A two-dimensional (2D) nanosheet of Sn₃S₂Te₂Se₂ was studied in WC (remark: doubtful: it includes the strain energy of another functional's geometry), where its mixing energy relative to isostructural Sn₃S₂Se₄ and Sn₃S₂Te₄ sheets equals -7.320 meV atom⁻¹.
Within DFT (PBE), tantalum substituting for molybdenum in cubic double perovskite Ba₂FeMoO₆ (substituted fraction x = 1/4) is found to have a DOS within ~0.4 eV of EF of 0.193 states/eV per atom, a degree of spin polarisation around EF of -97.24 %, a total magnetic moment per cell of 17 Bohr magnetons and a largest single-site spin moment (m_max) of 3.618 Bohr magnetons.
Al3In2BN6 [P1] was studied in r2SCAN meta-GGA (remark: doubtful: it includes the strain energy of another functional's geometry), where its mixing energy relative to AlInN₂ and AlBN₂ in the Cm structure equals 43.21 meV atom⁻¹.
Within DFT (PBE), NaGaSe₂(101) [I4/mcm] (film 4.9 angstroms in thickness) is found to have a surface energy per unit area of 0.14 J/m².
Ge(001) [P4₃2₁2] (10.5 Å layer with hydrogen surface passivation) was studied in DFT (PBEsol), where its E_vac − E_CBM equals 3.90 eV.
Within DFT (PBEsol), KInS₂(112̄0) [R3̄m] (film 3.9 angstroms in thickness) is found to have a calculated smallest direct gap of 2.676 eV.
YScIn₂O₆ [R3] was studied in DFT (PBE), where its mixing energy relative to ScInO₃ and YInO₃ in the R3c structure equals 7.527 meV atom⁻¹.
Within DFT-LDA, SnGeSSe [P2₁/m] (remark: doubtful: it includes the strain energy of another functional's geometry) is found to have an enthalpy of formation of -0.37 eV atom⁻¹.
wurtzite GaN was studied in GW (G0W0 from PBE), where its calculated electronic band gap equals 2.60 eV. Measurements on GaN (P63mc) find a band gap of 3.5 eV (wurtzite).
Within DFT (PBEsol), the (010) surface of ScAl2In3N6 [C2/m] (14.1 Å film) is found to have a surface energy per unit area of 2.27 J/m².
A two-dimensional (2D) nanosheet of WMoO₆ [Pmn2₁] (2-layer) was studied in HSE06@PBE, where its calculated electronic band gap equals 2.81 eV.
The (110) surface of Fe2CoAu [Pmmm] (6.5 Å film) was studied in DFT (PBE), where its work function Φ equals 4.74 eV.
Within DFT (PBE), Li₃InGa(112̄0) [R3m] (film 9.0 angstroms in thickness) (remark: doubtful: it includes the strain energy of another functional's geometry) is found to have a surface energy per unit area of 0.73 J/m².
Tin substituting for chromium in α-Cr₂O₃ (substituted fraction x = 1/16) was studied in r2SCAN meta-GGA, where its lattice parameter a equals 5.001 Å, its c-axis lattice parameter equals 13.74 Å, its average distance from the dopant site to its 6 nearest neighbors equals 2.064 Å and its relative variation of the volume per atom equals 2.486 %.
Within DFT (PBEsol), a neutral oxygen interstitial in MoN [P6₃/mmc] (32 atoms/cell) is found to have a DOS within ~0.4 eV of EF of 0.364 states/eV per atom.
Within MACE-MPA-0 (machine-learned potential), ZnSnO₃ [C2/m] is found to have a polycrystalline shear modulus in the Voigt-Reuss-Hill approximation of 46.15 GPa and a modulus of elasticity (Hill average) of 122.8 GPa.
Within DFT (PBE), KO₃Br(112̄0) [R3m] (film 15.1 angstroms in thickness) is found to have an ionization energy of 6.43 eV.
Phosphorus substituting for tellurium (next to 3 Sc) in ScSbSeTe₂ [R3m] (substituted fraction x = 1/14) was studied in PET-OMAD-S (machine-learned potential) (remark: doubtful: it includes the strain energy of another functional's geometry), where its substitution energy E_sub equals 1.23 eV.
Li₄Al₃GaO₈ [C2] was studied in DFT (PBEsol), where its electron effective mass m* equals 0.46 m_e.
The (10-10) surface of hcp Ir [P63/mmc] (7.1 Å film) was studied in r2SCAN meta-GGA, where its calculated electronic band gap equals 0.00 eV. When bulk Ir (fcc, Fm-3m) is measured, the band gap is 0 eV (a metal, no gap).
FeSb₂(001) [Pnnm] (film 6.2 angstroms in thickness) was studied in DFT (PBEsol) (remark: doubtful), where its DOS within ~0.2 eV of EF equals 0.912 states/eV per atom.
Within DFT (PBE), Fe₂Co₃Al(110) [P4/mmm] (film 6.1 angstroms in thickness) is found to have a work function Φ of 4.78 eV.
Within DFT (PBEsol), copper substituting for ruthenium in ReRuB₄ [P6̄m2] (substituted fraction x = 1/4) is found to have a substitution energy E_sub of 2.31 eV.
Within DFT (PBE), MgNi₂AgGe₂(100) [Pmn2₁] (film 8.1 angstroms in thickness) is found to have a work function Φ of 4.39 eV.
A two-dimensional (2D) nanosheet of Zn₆P₃I₂Cl was studied in DFT (PBEsol) (remark: doubtful: the cell and its end members may not have kept one structure), where its mixing energy relative to isostructural Zn₂PI and Zn₂PCl sheets equals -8.632 meV atom⁻¹.
Within PBE+D3(BJ), a two-dimensional (2D) nanosheet of HfSbCl [P3m1] (1-layer) is found to have an enthalpy of formation of -0.80 eV atom⁻¹.
Within HSE06@PBE, A-type Y₂O₃(112̄0) [P3̄m1] (film 7.3 angstroms in thickness) is found to have a calculated electronic band gap of 4.21 eV. Experiment gives bulk Y2O3 (Ia-3) a band gap of 5.6 eV (approximate).
Within r2SCAN meta-GGA, VSn₄S₁₀ [C2/m] is found to have a net spin moment of 0.07 μB per atom.
Niobium substituting for titanium in TiMoN₂ [P6̄m2] (25% Nb-doped) was studied in DFT (PBEsol), where its DOS within ~0.4 eV of EF equals 0.272 states/eV per atom.
Within DFT (PBE), Ta₂Mo₂O₁₁ [R3̄m] (remark: doubtful: it includes the strain energy of another functional's geometry) is found to have an enthalpy of formation of -2.40 eV atom⁻¹.
Within rev-vdW-DF2, a two-dimensional (2D) nanosheet of SnGeSe₂ [Pmc2₁] (2-layer) is found to have a mean distance to the closest neighbouring atom of 2.634 Å, a thickness between the outermost atoms of 8.452 Å and a mean interlayer d-spacing of 5.630 Å.
A two-dimensional (2D) nanosheet of Bi₃SbS₂Te₄ [Cm] (2-layer) was studied in PBE0@PBE, where its calculated smallest direct gap equals 1.469 eV.